## NiCo2Si6 (Immm)
PBE results
N(E) within ~0.2 eV of EF: 0.244 states/eV per atom

## VMoSe2Te2, sheet
PET-OMAD-S (machine-learned potential) results
heat of formation: -0.5 eV per atom

## Sn3ZrS8 (P-3m1), on the lattice of ZrSn3Se8
rVV10 results
shear modulus (VRH average): 12.17 GPa
modulus of elasticity (Hill average): 27.90 GPa
second-order elastic constant C11: 76.33 GPa
second-order elastic constant C12: 15.62 GPa
second-order elastic constant C13: 0.61 GPa

## Cs6OBr4 (R-3c)
PBEsol results
theoretical Eg: 2.1 eV

## CoFeMn2 (P4mm), +0.75% biaxial strain in the (110) plane
MEAM (force field) results
E(ε) − E(0): 1.245 meV/atom
average in-plane stress (tensile positive): 2.212 GPa

## NbSn3S5Se3 (P3m1)
r2SCAN results
theoretical Eg: 0.0 eV

## GeSiO4 (C2), +4.5% uniaxial strain along [001]
GLLB-SC results
theoretical minimum vertical band gap: 7.889 eV

## In8Se5S3 (Cm)
LDA results
harmonic mean of the directional hole effective masses: 0.144 mₑ

## ScP (P63/mmc)
LDA results
heat of formation: -1.3 eV per atom
lab value: ScP (Fm-3m): formation enthalpy -343 kJ/mol (298 K, Knudsen effusion at 1767-2209 K)

## C54 TiSi2 (Fddd), at 12 GPa
WC results
V/N: 13 Å^3/atom
lab value: TiSi2 (Fddd) at ambient pressure: volume 14.14 Å³/atom (diffraction)

## VSSe, isolated sheet, -1% biaxial strain in its plane
PET-OMat-S (machine-learned potential) results
remark: without LO-TO splitting
highest phonon wavenumber at q = 0 (without LO–TO splitting): 391 cm^-1

## Ga3N2P (P3m1), -3% biaxial strain in the (0001) plane
PBE results
N(E) within ~0.4 eV of EF: 0.085 states/eV per atom
E(ε) − E(0): 22.78 meV/atom
average in-plane stress (tensile positive): -8.300 GPa

## As4Sb2STe8 (C2/m)
rVV10 results
remark: doubtful: the gap is so narrow that the bands may be crossed or inverted
theoretical Eg: 0.1 eV

## ScIn3N4 (Pm-3m), -3% biaxial strain in the (001) plane
PBEsol results
lowest optical phonon frequency at Γ (imaginary shown as negative): 78.75 cm^-1

## pyrochlore Lu2Ti2O7 (Fd-3m), at 4 GPa
r2SCAN results
theoretical minimum vertical band gap: 3.132 eV

## ScBiO3 (R3c), on the lattice of BiFeO3
PBEsol results
mean NN distance: 2.066 Å
average Sc-site bond length (6 nearest neighbors): 2.044 Å

## ZrHf3O8 (C222)
HSE06 results
theoretical Eg: 5.9 eV

## Co8Nb3Ti (P-4m2)
optB88-vdW results
remark: doubtful: it includes the strain energy of another functional's geometry
heat of formation: -0.2 eV per atom

## BaPbHf2O6 (Pmm2)
PBEsol results
remark: doubtful
harmonic mean of the directional hole effective masses: 1.585 mₑ

## Al2Mo3Ti3C4 (P3m1)
PBE results
V/N: 12 Å^3/atom

## Zn3Mg2O5 (R3m)
PBE results
V/N: 12 Å^3/atom

## LiPTeO6 (Imma)
MACE-MPA-0 (machine-learned potential) results
lowest optical phonon frequency at Γ (imaginary shown as negative): 131.8 cm^-1

## SnCuInAg (Pm), at 2 GPa
PBE results
V/N: 20 Å^3/atom

## Ni2Nd3SrO8 (Amm2)
PBE+U results
V/N: 13 Å^3/atom